Calculated properties

Experimentally, Ge (Fd-3m) has a = 5.657 Å (fcc lattice).
Q: What does DFT (PBEsol) give for diamond-cubic Ge [Fd-3m]?
A: The a-axis lattice constant is 5.676 angstrom.

Measurements on Cs2Hg3I8 (Cm) find a volume of 45.23 Å³/atom (294 K, diffraction).
Task: estimate the r2SCAN meta-GGA result for the cesium mercury iodide Cs₂Hg₃I₈ [Cm].
Answer: volume 48.2 Å³/atom

Experimentally, Rh2S3 (Pbcn) has a volume of 15.54 Å³/atom (diffraction).
Q: What does BEEF-vdW give for rhodium(III) sulfide [Pbcn]?
A: The volume is 16.2 Å³/atom.

In the lab, RbI (Fm-3m) shows a band gap of 6.1 eV (rocksalt).
Q: What does G0W0 from r²SCAN give for rock-salt RbI [Fm-3m] (on the r2SCAN+rVV10 structure)?
A: The calculated E_gap is 6.51 eV.

In the lab, EuSe (Fm-3m) shows a saturation moment per atom of 3.35 μB (0 K).
Q: What does PBE+D3 give for rock salt europium selenide?
A: The magnetization M is 3.48 Bohr magnetons per atom.

Task: estimate the rev-vdW-DF2 result for type-II clathrate Na₃Si₁₇.
Answer: formation energy 0.01 eV atom⁻¹

Experimentally, ZnSe (F-43m) has a bulk modulus of 62 GPa (zincblende, ultrasonic).
Q: What does vdW-DF3-opt2 give for zinc selenide?
A: The bulk elastic modulus is 60 GPa.

Q: What does HSE06+D3 give for huntite-type gadolinium iron borate (remark: in its own antiferromagnetic order)?
A: The magnetization M is 0.00 Bohr magnetons per atom.

Measurements on LiAlSi2O6 (C2/c) find a volume of 9.74 Å³/atom (diffraction).
Task: estimate the revPBE result for LiAlSi2O6 [C2/c].
Answer: volume 10.3 Å³/atom

Q: What does DFT-LDA give for 1T-TiSe2 [P-3m1]?
A: The formation energy is -1.15 eV atom⁻¹.

When BaFeSi4O10 (P4/ncc) is measured, the bulk modulus is 62 GPa (gillespite I (tetragonal), single crystal, isothermal, static compression).
Q: What does PBE0 give for gillespite I (BaFeSi₄O₁₀)?
A: The bulk elastic modulus is 88 GPa.

Task: estimate the r²SCAN0 result for the Pr-Ni compound PrNi₅ [P6/mmm] (remark: 4f moments left out).
Answer: Ni spin moment 1.19 Bohr magnetons